DFT results

r²SCAN run on ThO2 [Fm-3m], at 9 GPa finished: calculated minimum direct band gap = 5.054 eV; vs lab value: ThO2 (fluorite, Fm-3m) at ambient pressure: band gap = 6.0 eV
CAM-B3LYP run on SnBrI3 [P21, monoclinic], at 1 GPa finished: calculated minimum direct band gap = 4.904 eV
r2SCANh run on copper cadmium tin telluride (Cu2CdSnTe4) [I-42m, tetragonal] finished: volume per atom = 30.1 Å³/atom
HSE06 run on Zr3TiO8 [P-43m], -0.8% biaxial strain in the (001) plane finished: calculated minimum direct band gap = 5.187 eV